Na2In2SiS6 (Cc): calculated and measured properties

### Band gap
| source | value | notes |
|---|---|---|
| PBE | 2.28 eV | calculated |
| r2SCANh | 3.51 eV | calculated |
| r2SCANh, on the r2SCAN structure | 3.48 eV | calculated |
| DD-r2SCANH with spin-orbit coupling, on the r2SCAN structure | 4.36 eV | calculated |
| vdW-DF3-opt2 | 2.16 eV | calculated |
| HSE06 | 3.48 eV | calculated |
| DD-r2SCANH with spin-orbit coupling | 4.36 eV | calculated |
| LDA | 2.21 eV | calculated |
| PBEsol | 2.32 eV | calculated |
| MS2 | 2.79 eV | calculated |
| rVV10 | 1.98 eV | calculated |
| HISS, on the r2SCAN structure | 3.99 eV | calculated |
| r2SCAN | 2.85 eV | calculated |
| B3LYP | 3.57 eV | calculated |
| expt. | 3.27 eV | monoclinic |

### Density
| source | value | notes |
|---|---|---|
| r2SCAN+rVV10 | 3.05 g/cm³ | calculated |
| r2SCAN | 2.96 g/cm³ | calculated |
| expt. | 3.065 g/cm³ | monoclinic, single crystal, calculated from cell, X-ray |

### Volume
| source | value | notes |
|---|---|---|
| vdW-DF3-opt2 | 24.61 Å³/atom | calculated |
| PBE | 26.18 Å³/atom | calculated |
| HSEsol | 24.7 Å³/atom | calculated |
| PBE0 | 25.53 Å³/atom | calculated |
| rev-vdW-DF2 | 24.9 Å³/atom | calculated |
| r2SCAN | 25.26 Å³/atom | calculated |
| LDA | 23.46 Å³/atom | calculated |
| PBEsol | 24.83 Å³/atom | calculated |
| AM05 | 25.68 Å³/atom | calculated |
| RPBE | 27.73 Å³/atom | calculated |
| revPBE+D3 | 23.69 Å³/atom | calculated |
| HSE06 | 25.59 Å³/atom | calculated |
| vdW-DF2 | 26.66 Å³/atom | calculated |
| SCAN | 24.91 Å³/atom | calculated |
| expt. | 24.43 Å³/atom | 293 K, diffraction |